Cd2SeS, sheet / DFT (LDA) / E_f -0.37 eV atom⁻¹
RbYOTe (Pmm2) / DFT-HSE06 / calculated VBM–CBM gap 0.91 eV
Cu4S2SeTe (P3m1) / AM05 / calculated VBM–CBM gap 0.00 eV
omeiite (OsAs2) (Pnnm), (010) biaxial strain, ε = +1.5% / DFT-PBEsol / unit cell dimension a 5.509 Å / unit-cell parameter b 6.159 Å / unit-cell edge length c 3.055 Å / mass density 10.89 g/cm³ / average nearest-neighbour interatomic distance 2.446 Å / minimum distance from Os to its nearest neighbors 2.446 Å [measured: OsAs2 (Pnnm): a = 5.412, b = 6.19, c = 3.013 Å (diffraction, on the paper's own axes); unstrained OsAs2 (loellingite, Pnnm): density = 11.191 g/cm³]
Mg14AlSb (P-6m2), -2.4% biaxial strain in the (10-10) plane / SevenNet-l3i5 (machine-learned potential) / volume 22.2 Å³ per atom
Zr2NbCN2 (I4mm) / DFT-PBEsol (remark: doubtful) / E_f -1.41 eV atom⁻¹
Hf4SSe7 (P3m1), (0001) biaxial strain, ε = +2% / optB88-vdW / average in-plane stress (tensile positive) 2.626 GPa
CdZnS2 (P-4m2), (001) biaxial strain, ε = -4.5% / mBJ / calculated smallest valence-to-conduction band gap at the same k-point 2.811 eV